| crystal | space group | case | functional | result | expt. |
|---|---|---|---|---|---|
| LiMnScTi3O8 | R3m | - | r²SCAN | volume per atom 11 Å³/atom | - |
| Tl₂HgS₂ | P1̄ | - | r2SCAN+rVV10 | formation energy with respect to competing phases 32 meV atom⁻¹ | - |
| LiBe2GaO4 | I-42m | - | r2SCAN, of the electrons alone, at long wavelengths | birefringence magnitude 0.043; optical refractive index 1.772 | - |
| LaNb7O19 | P321 | - | r2SCANh | volume per atom 13 Å³/atom | volume 12.58 Å³/atom (diffraction) |
| cubic ZrV₂O₇ | Pa3̄ | - | r²SCAN | ΔEf -2.9 eV/atom | - |
| Rb₂WO₂F₄ | P2₁/m | - | r²SCAN | density 5.10 g cm⁻³; formation energy with respect to competing phases -71 meV atom⁻¹; E_coh per atom 4.97 eV/atom | - |
| BaGa₄Te₇ | Pmn2₁ | - | r²SCAN | ΔEf -0.7 eV/atom | - |
| Zr₂TiB₆ | Pbam | - | r²SCAN | bulk modulus 237 GPa | - |
| W₂TeS₃ | Pm | temperature: 300 | Boltzmann equation in r2SCAN+rVV10 | average κ_lat (r2SCAN+vdW, 300 K) 34.75 W/(m K); lowest directional κL at 300 K (r2SCAN, phonon BTE) 2.45 W/(m K); ratio of maximum to minimum directional lattice thermal conductivity at 300 K from the Boltzmann transport equation with the r2SCAN functional 24.03; mean relative spectral width of the phonon modes at 300 K from Boltzmann transport theory at the r²SCAN level 0.18 %; Wigner coherence term as a fraction of the total lattice thermal conductivity at 300 K (r2SCAN, Boltzmann transport) 0.07 % | - |
| InGa4AlN6 | Pmm2 | carriers: holes | PBEsol, with the gap widened to HSE06's | ε∞ (scissor-corrected to the HSE06 gap) 5.3; static dielectric constant with the band gap corrected to the HSE06 value 10.0 | - |
| Ba₂AuP | I4₁/amd | - | r2SCAN+rVV10 | volume per atom 36 Å³/atom | - |
| KTl₃Cu₄O₄ | C2 | temperature: 300, bands: hse06, carriers: holes, doping: 19 | AMSET without the carriers' screening of phonons (r2SCAN's bands fitted to HSE06's, with spin-orbit coupling) | AMSET thermopower at 300 K for 10¹⁹ cm⁻³ hole doping 456 μV K⁻¹; maximum p-type power factor at 300 K from AMSET 2.7 μW/(cm K²); peak thermoelectric power factor (PF) for holes along the most favorable axis calculated with AMSET at 300 K 4.3 μW/(cm K²); p-type power factor anisotropy at 300 K (AMSET, best-axis peak over worst-axis value at the same doping) 2.5; peak p-type ZT at 300 K with an assumed lattice thermal conductivity 0.08 | - |
| Cr₃Re₂C₄ (101̄7) surface | R3m | no spin | GGA-PBEsol | specific surface energy 3.5 J m⁻² | - |
| Cs₂Sn₂Te₃ | I2₁3 | - | r²SCAN | density 3.70 g cm⁻³; formation energy with respect to competing phases 99 meV atom⁻¹; E_coh per atom 2.78 eV/atom | - |
| Li₂PdH₄ | I4/mmm | - | r2SCAN+rVV10 | volume per atom 9 Å³/atom | - |
| BaMgAg4 | Cmmm | - | r²SCAN | ΔEf -0.2 eV/atom | - |